DFT results

crystal  symmetry  case  experiment  theory  remark  result
Ag2H6P2IBr  Pm  -  -  DFT (PBEsol)  -  compression modulus 10 GPa
Sb4Se3  R-3m  at 1 GPa  -  rVV10  -  minimum optical phonon frequency ω_min at the Γ point (imaginary modes negative) 32.77 cm⁻¹
Zn3MoO6  R-3  -  -  DFT-LDA  -  theoretical direct gap Eg,dir 1.875 eV
galena (PbS)  Fm-3m  -2% biaxial strain in the (111) plane  unstrained PbS (Fm-3m): highest zone-centre phonon 65 cm⁻¹ (at 300 K)  DFT (r2SCAN)  without LO-TO splitting  highest-frequency Γ mode without LO–TO splitting 69 cm⁻¹
Ga5P2As3  R3m  -  -  DFT (r2SCAN)  -  minimum optical phonon frequency ω_min at the Γ point (imaginary modes negative) 49.17 cm⁻¹; mean phonon thermal conductivity κph at a temperature of 300 K 33.73 W/m-K; phonon thermal conductivity perpendicular to the c-axis at room temperature 37.12 W/m-K; isotopically pure lattice thermal conductivity κ_pure at room temperature, averaged over x, y and z 34.54 W/m-K
Mg3ZnO4  P3m1  +1.5% biaxial strain in the (0001) plane  -  DFT-LDA  -  average volume per atom 11.8 Å3/atom
Ca2N2F  C2/c  -2% biaxial strain in the (001) plane  -  DFT (PBEsol)  without LO-TO splitting  highest-frequency Γ mode without LO–TO splitting 1289 cm⁻¹
cadmium magnesium oxide (CdMgO2)  P4/mmm  -  -  DFT-LDA  -  minimum optical phonon frequency ω_min at the Γ point (imaginary modes negative) 150.2 cm⁻¹
Li3NbO4 (lithium orthoniobate)  I4/mmm  at 6 GPa  Li3NbO4 (C2/m) at ambient pressure: volume 9.39 Å³/atom (20 K, diffraction)  DFT (r2SCAN)  -  average volume per atom 8.5 Å3/atom
tungsten titanium silicide (WTiSi2)  P4mm  -  -  DFT (r2SCAN)  -  mass density 8.349 g/cm³; average nearest-neighbor distance ⟨dNN⟩ 2.608 Å; unit-cell parameter a 3.274 Å; unit-cell parameter c 5.341 Å; mean Ti-site bond distance (CN = 14) 2.858 Å
ZrAuCd2 intermetallic  P4/mmm  -  -  OFR2  -  D(E) averaged from about 0.2 eV below to about 0.2 eV above EF 0.800 states/eV per atom; Fermi velocity averaged over the Fermi surface 4.449 10⁵ m/s
barium strontium calcium selenide (Ba2SrCaSe4)  P2/m  -  -  DD-r2SCANH  -  theoretical band gap 3.49 eV